PBEsol gives Mo3TlTe3 (P63/m) a volume of 25.0 Å³ per atom. Experiment gives it a volume of 25.20 Å³/atom (diffraction).